Calculated properties

orthorhombic ScLiSiO$_4$ (No. 63)
functional: PBE
volume: 11 Å³/atom
experiment: ScLiSiO4 (Pnma): volume 10.70 Å³/atom (diffraction)